Calculated properties

1. Mg2Nb2O7 [C2/m, no. 12]: DFT (PBEsol) (remark: without LO-TO splitting) top zone-centre optical mode 909 cm-1
2. indium orthotantalate [Cmmm, no. 65]: MACE-MPA-0 (machine-learned potential) (remark: without LO-TO splitting) top zone-centre optical mode 753 cm-1 [lab value: InTaO4 (P2/c): highest zone-centre phonon = 829 cm⁻¹ (powder, Raman scattering)]